First-principles data

PET-OMat-S (machine-learned potential) gives rock salt vanadium carbide a volume of 9.0 Å³/atom. As measured, VC (Fm-3m) has a volume of 9.14 Å³/atom (diffraction).

PBE+D3(BJ) predicts that TiSn₂S₅Se in P3m1 has a volume of 21.5 Å³/atom.